First-principles data

With PBE, we obtain for SiO2 in C2 (+1.5% biaxial strain in the (001) plane, other dimensions held) a theoretical lowest direct band-gap energy E_dir of 5.489 eV. In experiments on unstrained SiO2 (P42/mnm), the optical gap is 8.75 eV (single crystal, 290 K, optical absorption threshold).